DFT results

[r²SCAN+rVV10] monoclinic lanthanum zinc nickel sulfide La₂ZnNiS₆ (space group Pc, No. 7): theoretical density = 4.63 g/cm3, formation energy with respect to competing phases = 104 meV per atom, cohesion energy = 4.86 eV per atom, density of states at the Fermi level = 0.15 per eV per atom
[r²SCAN+rVV10] monoclinic Sb₄Te₃Se₃ (space group Cm, No. 8): theoretical density = 6.11 g/cm3, formation energy with respect to competing phases = 3 meV per atom, cohesion energy = 2.89 eV per atom
[DFT-r2SCAN] monoclinic lanthanum zirconium nitride LaZr₃N₅ (space group Cm, No. 8): theoretical density = 6.21 g/cm3, formation energy with respect to competing phases = 88 meV per atom, cohesion energy = 6.71 eV per atom
[r²SCAN+rVV10] monoclinic In₂VAsSe₆ (space group Pc, No. 7): theoretical density = 5.44 g/cm3, formation energy with respect to competing phases = 58 meV per atom, cohesion energy = 3.52 eV per atom
[DFT-r2SCAN] ZnScN (space group Pmma): theoretical density = 5.60 g/cm3, formation energy with respect to competing phases = 21 meV per atom, cohesion energy = 4.86 eV per atom, density of states at the Fermi level = 0.08 per eV per atom
[DFT-r2SCAN] VAs (space group P63/mmc): theoretical density = 6.25 g/cm3, cohesion energy = 4.32 eV per atom, density of states at the Fermi level = 0.298 per eV per atom [lab value: VAs (Pnma): density = 6.28 g/cm³]
[DFT-r2SCAN] monoclinic scandium indium oxide ScInO₃ (space group C2/m, No. 12): theoretical density = 5.46 g/cm3, cohesion energy = 5.75 eV per atom
[DFT-r2SCAN] orthorhombic scandium oxide Sc₂O₃ (space group Fddd, No. 70), without spin polarization: theoretical density = 3.61 g/cm3, cohesion energy = 7.02 eV per atom [lab value: Sc2O3 (D5_3, Ia-3): density = 3.89 g/cm³; Sc2O3 (Ia-3): cohesive energy = 7.03 eV per atom (with the zero-point motion left in, extrapolated to 0 K, from enthalpies of formation and atomisation)]
[DFT-r2SCAN] orthorhombic Mn₂Co₃Ga intermetallic (space group Cmmm, No. 65): theoretical density = 8.36 g/cm3, formation energy with respect to competing phases = 45 meV per atom, cohesion energy = 4.08 eV per atom, density of states at the Fermi level = 0.43 per eV per atom
[r²SCAN+U] rhombohedral magnesium manganese molybdenum oxide MgMn₂MoO₆ (space group R3, No. 146): theoretical density = 4.92 g/cm3, formation energy with respect to competing phases = 53 meV per atom
[DFT-r2SCAN] orthorhombic zinc manganese vanadium nitride Zn₃MnVN₄ (space group Pmn2₁, No. 31): theoretical density = 5.54 g/cm3, formation energy with respect to competing phases = 76 meV per atom, cohesion energy = 3.95 eV per atom, density of states at the Fermi level = 0.12 per eV per atom
[DFT-r2SCAN] Fe2SnGe (space group P6mm): theoretical density = 7.58 g/cm3, formation energy with respect to competing phases = 111 meV per atom, cohesion energy = 4.06 eV per atom, density of states at the Fermi level = 0.49 per eV per atom
[DFT-r2SCAN] YCrMoN4 (space group P2/m): theoretical density = 5.50 g/cm3, formation energy with respect to competing phases = 246 meV per atom, cohesion energy = 5.43 eV per atom, density of states at the Fermi level = 0.27 per eV per atom
[DFT-r2SCAN] monoclinic scandium tin boride Sc₃Sn₄B (space group P2/c, No. 13): theoretical density = 6.11 g/cm3, formation energy with respect to competing phases = 62 meV per atom, cohesion energy = 4.46 eV per atom, density of states at the Fermi level = 0.47 per eV per atom
[DFT-r2SCAN] TiB4 (space group Immm): theoretical density = 3.53 g/cm3, formation energy with respect to competing phases = 408 meV per atom, cohesion energy = 6.15 eV per atom, density of states at the Fermi level = 0.20 per eV per atom
[r²SCAN+rVV10] tetragonal titanium gold phosphide TiAuP (space group I4/mmm, No. 139): theoretical density = 8.86 g/cm3, formation energy with respect to competing phases = 364 meV per atom, cohesion energy = 4.62 eV per atom, density of states at the Fermi level = 0.66 per eV per atom
[LAK] Ti2RuO6 (space group P21/c): theoretical density = 5.02 g/cm3
[r²SCAN+rVV10] monoclinic Mn₂CrSbS₆ (space group Cm, No. 8): theoretical density = 4.02 g/cm3, formation energy with respect to competing phases = 31 meV per atom, cohesion energy = 3.98 eV per atom, density of states at the Fermi level = 0.17 per eV per atom
[DFT-r2SCAN] Gd2IrO5 (space group P42/m): theoretical density = 8.73 g/cm3, formation energy with respect to competing phases = 87 meV per atom, cohesion energy = 6.29 eV per atom, density of states at the Fermi level = 0.07 per eV per atom
[DFT-r2SCAN] triclinic Ba₂GeSiP₄ (space group P1̄, No. 2): theoretical density = 3.99 g/cm3, formation energy with respect to competing phases = 162 meV per atom, cohesion energy = 3.95 eV per atom
[DFT-r2SCAN] tetragonal TiV₄CrGa₂ intermetallic (space group P4₂/mcm, No. 132): theoretical density = 6.42 g/cm3, formation energy with respect to competing phases = 81 meV per atom, cohesion energy = 4.29 eV per atom, density of states at the Fermi level = 0.90 per eV per atom
[r²SCAN+rVV10] hexagonal rhodium zinc arsenide RhZn₃As₃ (space group P6₃/mmc, No. 194): theoretical density = 7.26 g/cm3, formation energy with respect to competing phases = 295 meV per atom, cohesion energy = 2.92 eV per atom, density of states at the Fermi level = 0.21 per eV per atom
[DFT-r2SCAN] hexagonal calcium fluoride CaF₂ (space group P6₃/m, No. 176): theoretical density = 3.10 g/cm3, formation energy with respect to competing phases = 157 meV per atom, cohesion energy = 5.37 eV per atom [lab value: CaF2 (Fm-3m): density = 3.18 g/cm³ (natural), cohesive energy = 5.35 eV per atom]
[DFT-r2SCAN] monoclinic gallium silicide Ga₅Si (space group C2/m, No. 12): theoretical density = 5.52 g/cm3, formation energy with respect to competing phases = 97 meV per atom, cohesion energy = 3.05 eV per atom, density of states at the Fermi level = 0.23 per eV per atom
[DFT-r2SCAN] monoclinic barium zirconium oxide Ba₃ZrO₅ (space group C2, No. 5): theoretical density = 5.95 g/cm3, formation energy with respect to competing phases = 7 meV per atom, cohesion energy = 6.12 eV per atom
[DFT-r2SCAN] orthorhombic yttrium molybdenum oxide Y₂MoO₅ (space group Immm, No. 71): theoretical density = 5.76 g/cm3, formation energy with respect to competing phases = 273 meV per atom, cohesion energy = 6.51 eV per atom, density of states at the Fermi level = 0.10 per eV per atom
[optB86b-vdW] rhombohedral bismuth telluride Bi₈Te₃ (space group R3̄m, No. 166): theoretical density = 8.86 g/cm3, formation energy with respect to competing phases = 10 meV per atom, density of states at the Fermi level = 0.07 per eV per atom
[r²SCAN+U] monoclinic ruthenium vanadium oxide Ru₂VO₆ (space group C2/m, No. 12): theoretical density = 6.46 g/cm3, formation energy with respect to competing phases = 75 meV per atom, density of states at the Fermi level = 0.25 per eV per atom
[r²SCAN+U+rVV10] orthorhombic bismuth magnesium oxide Bi₂Mg₂O₅ (space group Pnma, No. 62), without spin polarization: theoretical density = 7.51 g/cm3
[DFT-r2SCAN] orthorhombic copper chromium tin selenide CuCrSnSe₄ (space group Imma, No. 74): theoretical density = 5.91 g/cm3, formation energy with respect to competing phases = -18 meV per atom, cohesion energy = 3.53 eV per atom [lab value: CuCrSnSe4 (cubic, Fd-3m): density = 5.94 g/cm³ (directly measured density)]
[DFT-r2SCAN] monoclinic manganese tungsten nitride Mn₇W₂N₉ (space group P2₁, No. 4): theoretical density = 6.49 g/cm3, cohesion energy = 5.13 eV per atom
[r²SCAN+rVV10] monoclinic magnesium tungsten selenide Mg₂WSe₄ (space group P2₁/m, No. 11): theoretical density = 6.32 g/cm3, formation energy with respect to competing phases = 96 meV per atom, cohesion energy = 4.27 eV per atom, density of states at the Fermi level = 0.03 per eV per atom